{"compound": "CSi3", "space_group": "R-3m, no. 166", "method": "LDA", "volume per atom [Å3/atom]": 14.8}
{"compound": "TiSiC2", "space_group": "P6_3mc, no. 186", "system": "lattice parameters set to ZrSiC2 values", "method": "PBEsol", "theoretical energy gap [eV]": 0.87}
{"compound": "NaNiSe2", "space_group": "C2/c, no. 15", "system": "(001)-plane biaxial strain: -2%", "method": "PBE", "volume per atom [Å3/atom]": 22.0}
{"compound": "Bi2RuFeO6", "space_group": "P4/mmm, no. 123", "method": "optB88-vdW", "remark": "doubtful: it includes the strain energy of another functional's geometry", "heat of formation [eV per atom]": -1.25}
{"compound": "TiSi2O6", "space_group": "C222, no. 21", "method": "SCAN", "remark": "doubtful: it includes the strain energy of another functional's geometry", "heat of formation [eV per atom]": -3.12}
{"compound": "TiMoN2", "space_group": "P-3m1, no. 164", "system": "lattice parameters set to ZrMoN2 values", "method": "PBE", "average nearest-neighbor distance [Å]": 2.239, "avg. NN distance at the Ti site (6 neighbors) [Å]": 2.228}
{"compound": "ZrNbCu2", "space_group": "Amm2", "method": "r2SCAN", "volume per atom [Å3/atom]": 16.1}
{"compound": "C49 hafnium disilicide", "space_group": "Cmcm, no. 63", "method": "PBE", "cell parameter a [Å]": 3.682, "b [Å]": 14.60, "c-axis length [Å]": 3.658, "ρ [g/cm^3]": 7.927, "average nearest-neighbor distance [Å]": 2.571, "observed": "a = 3.672, b = 14.57, c = 3.641 Å (diffraction, on the paper's own axes), density = 7.981 g/cm³ (X-ray)"}
{"compound": "GeSi2", "space_group": "Imm2", "system": "at 2 GPa", "method": "LDA", "remark": "without LO-TO splitting", "highest-frequency Γ mode without LO–TO splitting [cm⁻¹]": 502}
{"compound": "Li2CdSiTe4", "space_group": "I-4, no. 82", "method": "MACE-MPA-0 (machine-learned potential)", "volume per atom [Å3/atom]": 31.7}
{"compound": "Ga3Al3NAs5", "space_group": "Pmm2, no. 25", "method": "GFN1-xTB (tight binding)", "volume per atom [Å3/atom]": 20.7}
{"compound": "MgHg2ZnSe4", "space_group": "Pmm2", "method": "PBEsol", "heat of formation [eV per atom]": -0.55}
{"compound": "Ni2HfTiO6", "space_group": "R3, no. 146", "system": "(0001)-plane biaxial strain: +0.8%", "method": "r2SCAN", "net spin moment [μB per atom]": 0.40}
{"compound": "FeB-type titanium monosilicide", "system": "under uniaxial strain of +3% in the [010] direction, other dimensions fixed", "method": "r2SCAN", "elastic strain energy [meV/atom]": 11.47, "uniaxial normal stress (compression negative) [GPa]": 8.049}
{"compound": "AgGaAsCl", "space_group": "I2_12_12_1, no. 24", "method": "PBE", "arithmetic mean of the Voigt and Reuss shear moduli [GPa]": 13.04, "aggregate Young's modulus Y (VRH) [GPa]": 32.96, "Poisson's ratio (Voigt–Reuss–Hill average)": 0.264, "polycrystalline longitudinal elastic wave velocity vl [km s⁻¹]": 2.994, "vt (polycrystal) [km s⁻¹]": 1.695}
{"compound": "InGaSe2", "space_group": "R3m, no. 160", "method": "rev-vdW-DF2", "elastic constant C33 [GPa]": 33.08, "elastic constant C44 [GPa]": 10.02, "Poisson's ratio (Voigt–Reuss–Hill average)": 0.251}